First-principles data

Within DFT (LDA), 3R-copper indium oxide is found to have an elastic constant C33 of 376.5 GPa, an elastic constant C44 of 17.88 GPa, a Poisson's ratio (Hill average) of 0.380, a longitudinal speed of sound in a polycrystal of 5.506 km/s, a transverse speed of sound in a polycrystal of 2.419 km/s and an elastic Debye temperature of 344.3 K. Mg3Sb2 (space group P-3m1) (at 2 GPa) was studied in PET-MAD-S 1.6 (machine-learned potential), where its mean lattice thermal conductivity at 300 K equals 2.107 W/(m K), its lattice thermal conductivity across the c axis at 300 K equals 1.937 W/(m K), its lattice thermal conductivity along the c axis at 300 K equals 2.449 W/(m K) and its mean lattice thermal conductivity at 300 K with a single isotope of each element equals 2.126 W/(m K). In the lab, Mg3Sb2 (P-3m1) shows a thermal conductivity of 1.4 W/(m K) (300 K, lattice part, undoped p-type, approximate). In the lab, Mg3Sb2 (P-3m1) at ambient pressure shows a thermal conductivity of 2.08 W/(m K) (295 K) and a thermal conductivity of 1.55 W/(m K) (single crystal, in the basal plane, steady state below 300 K). thallium bismuth disulfide (space group R-3m, rhombohedral) was studied in DFT-PBEsol, where its lattice constant a equals 4.084 Å, its lattice constant c equals 21.71 Å, its density equals 7.584 g/cm³ and its mean distance to the nearest neighbour equals 2.904 Å. Measurements on it find a = 4.104, c = 21.872 Å (295 K, diffraction). Within PET-OMAD-S (machine-learned potential), LiNa3 (space group Fm-3m, cubic) is found to have a shear modulus (Hill average) of 2.26 GPa, a Young's modulus (Hill average) of 6.25 GPa, a highest zone-centre vibration of the computed cell of 184.8 cm⁻¹, an energy of mixing from Li and Na in the Im-3m structure of 29.98 meV/atom and a Poisson's ratio (Hill average) of 0.385. GaBAs2 (space group P-4m2) was studied in DFT-PBEsol, where its electron effective mass equals 0.24 m_e. B2 CoAl (space group Pm-3m) was studied in LAK (remark: doubtful), where its density of states within about 0.4 eV of the Fermi level equals 0.327 states/eV per atom. Within DFT-PBEsol, Al7Mg (space group P-6m2, hexagonal) is found to have a density of states within about 0.4 eV of the Fermi level of 0.381 states/eV per atom and a highest zone-centre vibration of the computed cell of 322.0 cm⁻¹. Within HSE06@PBE, tetragonal germanium disulphide (space group I-42d, tetragonal) is found to have a calculated smallest direct gap of 3.740 eV. Within revPBE, WGeSi (space group I4mm) is found to have a density of states within about 0.2 eV of the Fermi level of 0.182 states/eV per atom and a mean Fermi velocity of 4.679 10⁵ m/s. half-Heusler NiSbSc was studied in DFT (LDA), where its volume equals 18 Å³/atom. HfN4RuTi2 (space group P4mm, tetragonal) was studied in DFT-r2SCAN, where its density equals 8.769 g/cm³, its mean distance to the nearest neighbour equals 2.081 Å, its lattice constant a equals 3.086 Å, its lattice constant c equals 8.578 Å and its mean distance from the Ru site to its 6 nearest neighbours equals 2.181 Å. Ga2Ti (space group P6/mmm, hexagonal) was studied in DFT-PBEsol, where its lowest optical phonon at the zone centre (negative if imaginary) equals 67.99 cm⁻¹. PbTiO3 (space group P4mm) (+3% biaxial strain in the (001) plane, other dimensions held) was studied in optB88-vdW, where its energy relative to the unstrained cell equals 21.33 meV/atom and its mean in-plane stress, positive in tension equals 8.451 GPa. cubic boron monophosphide (pressurized to 8 GPa) was studied in DFT (LDA), where its volume equals 11 Å³/atom. As measured, BP (F-43m) at ambient pressure has a volume of 11.77 Å³/atom (diffraction). δ′-NbN (space group P63/mmc) (+1.2% biaxial strain in the (0001) plane) was studied in DFT-PBEsol, where its strain normal to the (0001) plane equals -0.643 %. rutile zinc(II) fluoride (space group P42/mnm, tetragonal) (pressurized to 12 GPa) was studied in DFT-PBEsol, where its change in volume equals -8.349 %.